3R beta-CuCNS in R3m, selenium substituting for sulfur (Se_S), 1/8 substitution
functional: r2SCAN+D3(BJ)
substitution energy: 0.69 eV

rhombohedral Hf3ZrN3 in R3m, (11-20) surface plane, 8.0 Å thin film
functional: PBEsol
surface energy σ: 2.61 J m-2

hexagonal TiNiGe in P-62m, zinc substituting for nickel (Zn_Ni), doped with 16.7% zinc
functional: r2SCAN
cell parameter a: 6.240 Å
c-axis length: 3.736 Å
average nearest-neighbor distance at the 12-coordinate dopant site: 2.728 Å
lattice volume change on a per-atom basis: 1.786 %

tetragonal ordered Mg0.8Zn0.2Cu in P4/mmm, (1 1 0) surface plane, 4.4 Å thin film
functional: r2SCAN
E_vac − EF: 3.57 eV

SrAlNbO5 in C2/c, Ta substituting for Nb, 1 in 4
functional: PBEsol
substitution energy: -0.75 eV

tetragonal BaMgAgGe2 in I-4m2, (1 0 0) surface plane, 9.0 Å thin film
functional: PBEsol
computed band gap: 0.00 eV

cubic Fr2WBr6 in Fm-3m, (1 1 1) surface plane, 6.2 Å thin film
functional: r2SCAN
computed band gap: 0.00 eV

trigonal ordered PbSn2Se2.5Te0.5 in P3m1, neutral lead on the selenium site (Pb_Se) (site 2 of 5), 36-atom supercell, elemental reference states
functional: PBEsol
defect formation enthalpy ΔHf: 2.34 eV

tetragonal W2IrCo in P4/mmm, copper substituting for cobalt (Cu_Co), 1/8 substitution
functional: HSE06
substitution energy: 0.26 eV

Ga4BAs5 in I-4
functional: r2SCAN0
computed largest energy gap near the Fermi level: 2.880 eV
computed E_LUMO − E_HOMO: 2.880 eV

hexagonal Mg3La in P63/mmc, (0001) surface plane, 7.9 Å thin film
functional: r2SCAN
⟨dNN⟩: 3.239 Å
extent of the slab's atomic coordinates along the surface normal: 5.563 Å
minimum interatomic distance: 3.190 Å

orthorhombic Zr3Ge3N8 in Imm2
functional: r2SCAN
cell parameter a: 5.959 Å
b lattice parameter: 6.289 Å
c-axis length: 9.145 Å

orthorhombic NbTi3O8 in Immm, neutral oxygen monovacancy (V_O) (site 2 of 3), 36-atom supercell
functional: r2SCAN
D(E) averaged from about 0.4 eV below to about 0.4 eV above EF: 0.541 states/eV per atom

hexagonal Zr6GaBi2 in P-62m, neutral zirconium on the bismuth site (Zr_Bi), 27-atom supercell, elemental reference states
functional: PBEsol
defect formation enthalpy ΔHf: 2.89 eV

rhombohedral Mg2Sc2Pt3 in R-3m, (10-11) surface plane, 11.6 Å thin film
functional: HSE06
E_vac − EF: 2.94 eV

orthorhombic Ni8AgCu4Sn3 in Pmmm, gallium substituting for nickel (Ga_Ni) (next to 2 Ag, 4 Cu, 4 Ni and 2 Sn), 1/16 substitution
functional: PBEsol
D(E) averaged from about 0.4 eV below to about 0.4 eV above EF: 0.495 states/eV per atom

AgCuF6 in R-3, (11-20) surface, 5.2 Å film
functional: r2SCAN
computed Eg^dir: 0.645 eV

tetragonal V4WIr5 in P4/mmm, (1 1 0) surface plane, 3.9 Å thin film
functional: HSE06
remark: doubtful: it includes the strain energy of another functional's geometry
surface energy σ: 3.22 J m-2

monoclinic ordered In0.75Ga0.25As in Cm
functional: HSE06
computed largest energy gap near the Fermi level: 0.338 eV
computed E_LUMO − E_HOMO: 0.338 eV
expt.: In0.75Ga0.25As (alloy, F-43m): band gap 0.57 eV (13 K, photoluminescence)

hexagonal YCuPb in P63mc, (10-10) surface plane, 15.8 Å thin film
functional: PBEsol
E_vac − EF: 4.44 eV

tetragonal TiNb2TaC4 in P4/mmm, neutral carbon monovacancy (V_C) (next to 4 Nb and 2 Ta), 32-atom supercell, elemental reference states
functional: HSE06
remark: doubtful: it includes the strain energy of another functional's geometry
defect formation enthalpy ΔHf: 0.06 eV

La3ScO6 in R3
functional: r2SCAN
average electron effective mass: 0.92 m₀

Y4SeS2 in R-3m, (10-11) surface, 16.6 Å film
functional: BEEF-vdW
remark: doubtful: it includes the strain energy of another functional's geometry
surface energy σ: 1.07 J m-2

tetragonal Zr2CuAs4 in P-4m2, tin substituting for arsenic (Sn_As) (site 1 of 3), 1/16 substitution
functional: AM05
D(E) averaged from about 0.4 eV below to about 0.4 eV above EF: 0.270 states/eV per atom

monoclinic Zn3Mo2O9 in P21/m, rhenium substituting for zinc (Re_Zn) (site 3 of 3), 1/6 substitution
functional: r2SCAN
remark: doubtful: two programs disagree under PBEsol
largest single-site spin moment (m_max): 0.622 Bohr magnetons

Mg3IrCu in Cmcm
functional: HSE06
computed band gap: 0.00 eV

rhombohedral ordered Ca2AgIn0.5Ga0.5 in R-3m
functional: PBEsol
bulk modulus B: 42 GPa

orthorhombic CuBiSF2 in Cmcm, (1 1 0) surface plane, 11.0 Å thin film
functional: PBEsol
surface energy σ: 0.29 J m-2

Mo6BiSe8 in R-3, Br substituting for Se (4-fold site), 1 in 16
functional: r2SCAN+SOC
remark: doubtful: it includes the strain energy of another functional's geometry
substitution energy: -0.05 eV

CaSn4Se6 in Cmm2
functional: PBEsol
frequency of the lowest Γ-point optical mode (negative values denote imaginary frequencies): 14.52 cm^-1

Sb6S4Te5, atomically thin sheet
functional: MS0
remark: doubtful
E_vac − E_CBM: 4.31 eV

MnCo2Pb in Fm-3m
functional: OFR2
D(E) averaged from about 0.4 eV below to about 0.4 eV above EF: 0.577 states/eV per atom
spin polarisation near the Fermi level: 15.43 %
largest single-site spin moment (m_max): 3.397 Bohr magnetons